Simulation summary

According to r2SCAN+U with independent particles and HSE06's gap, at long wavelengths, Li5Fe3O8 [F222] (gap: HSE06, wavelength: 589, thickness: 500) has a n(0) (IPA) of 2.42 and a long-wavelength birefringence in the independent-particle approximation of 0.048. At the r²SCAN level, NiCr2S4 [Fd-3m] shows a ΔHf of -0.89 eV atom⁻¹. At the r²SCAN level, Li2MoSiO5 [P4/nmm] (no spin) shows a theoretical density of 3.85 g/cm3 and an atomization energy per atom of 5.42 eV atom⁻¹. According to RPBE, rhombohedral cesium germanium iodide (compare: elements) has a GGA-RPBE atomic volume of 60.72 A^3/atom and a RPBE enthalpy of formation ΔHf at 0 K of -0.858 eV atom⁻¹. Experimentally, it has a volume of 42.79 Å³/atom (293 K, diffraction). At the r2SCAN+U level, CsVCl3 [P63/mmc] shows a largest atomic magnetic moment of 2.46 μB, a Js of 0.00 T and a magnetic energy difference ΔE = E_other − EFM (lowest-energy other order) of -106 meV per magnetic atom. Experimentally, it has an ordered moment of 1.97 μB (for V, extrapolated to 0 K, by neutron scattering). At the r2SCAN+rVV10 level, orthorhombic yttrium nickelate perovskite shows a theoretical density of 6.24 g/cm3, a decomposition energy (negative if stable) of -68 meV/atom and an atomization energy per atom of 6.15 eV atom⁻¹. According to GGA-PBE, SiB13N [R3m] has a total magnetic moment per atom of 0.00 μB per atom. At the HSE level, KPtF6 [R-3] shows an Eg^HSE06 of 1.32 eV. At the HSE level, hexagonal sodium phosphide shows a calculated minimum direct band gap of 1.10 eV, a theoretical density of 1.80 g/cm3 and a decomposition energy (negative if stable) of -151 meV/atom. In experiments on Na3P (P63/mmc), the density is 1.74 g/cm³. According to r²SCAN, Rb2Sr2Ir2O9 [P-6m2] (remark: the magnetic order is undecided) has a largest atomic magnetic moment of 0.99 μB and a Js of 0.00 T. At the r2SCAN+rVV10 level, BaZnGeF6 [P21/m] shows a ΔHf of -3.02 eV atom⁻¹. At the r²SCAN level, Co2Rh4GaGe [R-3m] shows a cell volume per atom of 13.1 A^3/atom.